DFT results

- orthorhombic ZnNiLaSi (space group Cmmm): PW91 density of states within about 0.2 eV of the Fermi energy 0.780 states/eV per atom
- rutile nickel fluoride (space group P42/mnm): r2SCAN0 magnetization M 0.0 μB/atom
- trigonal HgSbS2 (space group P3m1), cell parameters taken from HgSbSe2: RPBE (remark: doubtful) density of states within about 0.2 eV of the Fermi energy 0.719 states/eV per atom, mean Fermi velocity ⟨v_F⟩ 2.065 10⁵ m/s
- orthorhombic Bi2V3Sc3 (space group Amm2), under an applied pressure of 2 GPa: PBE (remark: doubtful) a-axis length 4.852 Å, unit cell dimension b 6.145 Å, c-axis length 10.47 Å, density ρ 7.508 g/cm3, ⟨d_NN⟩ 2.754 Å, minimum distance from Sc to its nearest neighbors 2.914 Å
- tetragonal CoScO3 (space group P4mm), under an applied pressure of 3 GPa: PBEsol a-axis length 3.389 Å, c-axis length 4.619 Å, density ρ 4.755 g/cm3, ⟨d_NN⟩ 1.890 Å, shortest distance between cobalt and a neighbouring atom 1.823 Å
- LuHgSn (space group F-43m), on the lattice of LuAuSn: optB88-vdW computed energy band gap 0.0 eV
- trigonal GaInSe2 (space group P3m1): r2SCAN+D3(BJ) atomic volume 27 Å^3/atom
- hawleyite (cadmium sulfide): PET-OMat-S (machine-learned potential) atomic volume 26 Å^3/atom; vs experiment: volume = 24.81 Å³/atom (diffraction)
- B20 MnSi (space group P213): LDA atomic volume 11 Å^3/atom; vs experiment: volume = 11.82 Å³/atom (diffraction)
- A15 vanadium-gallium: LDA (VWN) magnetization M 0.0 μB/atom
- monoclinic Pb2K2Se5 (space group C2/c): LDA computed energy band gap 0.8 eV
- BaReO3 (space group P63/mmc): PBEsol density ρ 8.285 g/cm3, ⟨d_NN⟩ 2.184 Å, a-axis length 5.694 Å, c-axis length 5.305 Å, ⟨d_NN⟩ (Re site, 6-fold coordination) 2.017 Å